Simulation summary

| crystal | symmetry | case | experimental value | theory | volume per atom [Å³/atom] |
|---|---|---|---|---|---|
| Cu2 Ni1 Sn1 | Pm | +1% uniaxial strain parallel to [100] | unstrained Cu2 Ni1 Sn1 (Fm-3m): volume 13.26 Å³/atom (diffraction) | DFT (PBEsol) | 13.3 |